DFT results

## Li2MgGeSe4 in I-42m
r²SCAN+rVV10 results
mean atomic volume: 24 Å³/atom

## TaMn$_{2}$ in Fd-3m
r2SCAN results
remark: with spin-orbit coupling
energy above the convex hull of competing phases: 43 meV/atom

## Hf3Os2Au2 in P4/mmm
r2SCAN results
remark: the magnetic order is undecided
net magnetic moment μ: 0.0 Bohr magnetons per atom

## NaRhSi in Pnma
r2SCAN results
mean atomic volume: 16 Å³/atom

## Sc$_{32}$RuBi$_{15}$Sb$_{16}$ in Pm-3m, (100) surface
r2SCAN results
remark: on the Sc8RuBi6Sb side of (100)
E$_{a}$(N$_{2}$(g) dissociative adsorption, r2SCAN): 0.00 eV

## CaTh(AsO4)(PO4) in I-4m2
r2SCAN results
shear modulus μ: 45 GPa
modulus of elasticity: 121 GPa

## LiThCu$_{4}$ in Cmmm
r2SCAN results
shear modulus μ: 27 GPa
modulus of elasticity: 75 GPa

## YInTe2 in P63/mmc
r²SCAN+rVV10 results
bulk modulus K: 34 GPa

## Al$_{5}$O$_{6}$(AsO$_{4}$) in P-1
G₀W₀@r²SCAN (with r²SCAN's spin-orbit coupling added) results
calculated minimum direct band gap (G0W0+SOC): 6.91 eV
calculated ΔE$_{g}$ (direct minus fundamental, SOC-corrected G0W0): 0.11 eV

## Na$_{3}$Nb$_{3}$MoO$_{12}$ in R-3
r2SCAN results
theoretical density: 4.07 g/cm³
energy above the convex hull of competing phases: 40 meV/atom
atomization energy per atom: 5.86 eV per atom

## Sr$_{2}$Cu$_{2}$CoO$_{2}$S$_{2}$ in I4/mmm
r2SCAN results
mean atomic volume: 16 Å³/atom
expt.: volume 15.68 Å³/atom (diffraction)

## Ba$_{3}$NiRu$_{2}$O$_{9}$ in P6$_{3}$/mmc
HSE06 results
calculated bandgap energy: 2.5 eV

## Bi$_{15}$NiTi$_{15}$SbO$_{56}$ in C2
r2SCAN results
theoretical density: 7.21 g/cm³
energy above the convex hull of competing phases: 48 meV/atom
atomization energy per atom: 5.40 eV per atom

## Ru$_{2}$GaP in P2$_{1}$, (102) surface
r²SCAN+rVV10 results
work function Φ: 4.8 eV

## Zr$_{3}$Ga$_{2}$Ge$_{3}$Te in Pmmn
r2SCAN results
weighted surface energy γ̄ (Wulff shape): 0.31 J/m2
fractional area of the dominant set of symmetry-equivalent faces on the Wulff polyhedron: 84 %
flatness of the equilibrium crystal shape: 9.18
elongation of the Wulff shape: 1.16
degree of sphericity of the equilibrium crystal habit: 0.44

## CdBeS2 in I-42d
r²SCAN+rVV10 results
mean atomic volume: 19 Å³/atom